Computed values

r2SCAN gives the (110) surface of chalcopyrite AgInSe2 (I-42d) (13.1 Å thick film) a theoretical lowest direct band-gap energy E_dir of 1.175 eV. As measured, bulk AgInSe2 (I-42d) has a band gap of 1.2 eV (powder, optical band gap).
PBE gives a neutral P vacancy (site 1 of 3) in In6NP5 (P2) (24-atom cell, from the pure elements) a formation energy of 2.1 eV.